First-principles data

[HSE06 hybrid DFT] Na2Sb2STe2Se in P1: computed energy band gap = 0.79 eV
[GW (G₀W₀@r2SCAN)] K2ZnPbO4 in No. 10: computed energy band gap = 2.65 eV
[BEEF-vdW] NaVOCl4 in C2, on the lattice of NaTaOCl4: computed energy band gap = 1.28 eV
[MN15] SrMg2Bi2 in I4/mmm: computed energy band gap = 1.11 eV
[MS1] TaFePtPd in No. 119, (001) plane strained biaxially by +1%: computed energy band gap = 0.00 eV
[DFT-LDA] Cd4SSe2Te in Pmm2: computed energy band gap = 0.33 eV
[HSE06 hybrid DFT] Ag4TiTe2S2 in No. 5: computed energy band gap = 1.93 eV
[GW (G₀W₀@PBEsol)] tetragonal SrZrO3 in I4/mcm: computed energy band gap = 5.39 eV
[MVS] Co2FeAl in Fm-3m, -3.6% uniaxial strain along [001], other dimensions held: computed energy band gap = 0.00 eV
[r2SCAN meta-GGA] Zr3RhPd2Al3 in No. 189: computed energy band gap = 0.00 eV
[rMGGAC] wurtzite GaAs in No. 186, +3% equibiaxial strain in (11-20), other strain components zero (remark: doubtful: the run may have ended in a false, metastable or unconverged electronic or spin state): computed energy band gap = 1.81 eV [lab value: unstrained GaAs (zincblende, F-43m): band gap 1.42 eV (300 K, spectroscopic ellipsometry)]
[r2SCAN+SOC] CsRbHg2Bi2 in No. 99: computed energy band gap = 0.00 eV
[PBE0] In2Ga5P7 in No. 160: computed energy band gap = 2.50 eV
[rMGGAC] In2AlAs2Sb in No. 8: computed energy band gap = 1.40 eV
[AM05+U] Cu2NiSiO4 in No. 10: computed energy band gap = 2.02 eV
[HSE06 hybrid DFT] RbCs2TeH in P4/mmm: computed energy band gap = 2.68 eV
[HSE06 hybrid DFT] Rb3KH4 in No. 221: computed energy band gap = 3.60 eV
[DD-r2SCANH] YAgSn2S4 in No. 10, uniaxially strained by -2% along [001]: computed energy band gap = 1.05 eV
[r2SCAN meta-GGA] SnPbZn2SeTe3 in No. 6: computed energy band gap = 0.52 eV
[r2SCAN meta-GGA] HfAuZn in P-6m2: computed energy band gap = 0.00 eV
[GGA-PBEsol] Ti2HfSb in No. 123, in the unit cell of Ti2NbSb: computed energy band gap = 0.00 eV
[HSE06 hybrid DFT] Ba2Ca2Ag3AuBi4 in No. 8: computed energy band gap = 0.00 eV
[GW (G₀W₀@r2SCAN)] Ca4Se2BrCl3 in No. 8: computed energy band gap = 5.72 eV
[HSE06 hybrid DFT] La2O3 in No. 62: computed energy band gap = 3.86 eV [lab value: La2O3 (P-3m1): band gap 5.4 eV (single crystal, optical absorption edge)]
[GGA-PBEsol] RuPtCuAl3 in No. 139: computed energy band gap = 0.00 eV
[B3PW91] SnSi7 in No. 38: computed energy band gap = 1.29 eV
[HSEsol] CoBiSe in No. 31, in the unit cell of CoBiTe: computed energy band gap = 0.00 eV
[HSE03] YZnNiGe2 in No. 119: computed energy band gap = 0.00 eV
[HSE06 hybrid DFT] SnHf2SiO8 in Cmmm: computed energy band gap = 3.63 eV
[HSE06 hybrid DFT] GeSi7C2 in No. 160, (0001) plane strained biaxially by -2%: computed energy band gap = 0.00 eV
[Hartree-Fock+SOC] PbHgSTe in Pmm2, on the lattice of CdHgSTe: computed energy band gap = 5.38 eV
[mBJ] LiSc2TaO6 in No. 14: computed energy band gap = 5.10 eV